Computed values

Calculations on Cd4ZnS2Te3 (R3m) with r2SCAN yield an electron effective mass m* of 0.11 m₀.

Calculations on triclinic CaGe₂O₅ (-1% equibiaxial strain in (100)) with HISS yield a volume of 11.1 Å^3/atom. Experiment gives unstrained CaGe2O5 (P-1) a volume of 11.35 Å³/atom (diffraction).

With MS-PBEl, we obtain for Ca1 Ir2 Si2 Sr1 (P4mm) a volume of 22.4 Å^3/atom.

With rSCAN, we obtain for Mg2ZnHgS4 (P-42m) a calculated VBM–CBM gap of 2.21 eV.

Calculations on RbCdAsBr3Cl3 (P1) (on the lattice of RbCdSbBr3Cl3) with r2SCAN (remark: without LO-TO splitting) yield a highest phonon wavenumber at q = 0 (without LO–TO splitting) of 224 1/cm.

With SevenNet-l3i5 (machine-learned potential), we obtain for hexagonal Pd2Ge (P-62m) (+3.6% shear strain between [0001] and [11-20]) a minimum optical phonon frequency ω_min at the Γ point (imaginary modes negative) of 37.24 1/cm.

Calculations on GaAl2Sb3 (Imm2) with M11 yield a calculated VBM–CBM gap of 5.03 eV.

With Tersoff (force field), we obtain for Ge1 Si1 (P4₃22) (under uniaxial strain of +1.2% in the [001] direction) a volume of 21.4 Å^3/atom.

With LDA, we obtain for VTl2F4 (I4/mmm) a magnetic moment per atom of 0.41 μB per atom.

Calculations on In4 P3 Sb1 (I4̄2m) with GFN1-xTB (tight binding) yield an elastic stiffness coefficient c44 of 23.00 GPa, a Voigt-Reuss-Hill Poisson ratio ν_VRH of 0.367, a Vickers hardness (empirical model) of 2.772 GPa, an aggregate compressional wave velocity V_P of 4.195 km/s, a polycrystalline transverse sound velocity of 1.921 km/s and a Debye temperature derived from elastic moduli of 212.0 K.

Calculations on K1 N2 P1 (Fd3̄m) with HSE06 yield a crystal density of 3.194 g/cm³, a mean nearest-neighbor separation of 1.973 Å, a lattice parameter a of 7.417 Å and an average nearest-neighbor distance at the 20-coordinate K site of 3.130 Å.

With PBEsol, we obtain for monoclinic zirconium molybdate (C2/c) (under uniaxial strain of -1.6% in the [010] direction) a calculated VBM–CBM gap of 2.93 eV.

Calculations on Al2 As1 Ga1 In1 Sb3 (Amm2) with AM05 yield a formation enthalpy of -0.10 eV atom⁻¹.

Calculations on Al1 Zr2 (I4/mcm) (+4.5% uniaxial deformation along [100], cell otherwise fixed) with r2SCAN (remark: without LO-TO splitting) yield a highest phonon wavenumber at q = 0 (without LO–TO splitting) of 357 1/cm.

With HSE06, we obtain for Au1 Mg1 Ta2 (P4/mmm) (with the lattice vectors of Ta₂AuAl) a DOS near E_F (about ±0.2 eV) of 0.451 states/eV per atom and a mean Fermi speed of 6.674 10⁵ m/s.

With PET-MAD-S 1.6 (machine-learned potential), we obtain for HfAuAl (P63/mmc) a minimum optical phonon frequency ω_min at the Γ point (imaginary modes negative) of -67.23 1/cm.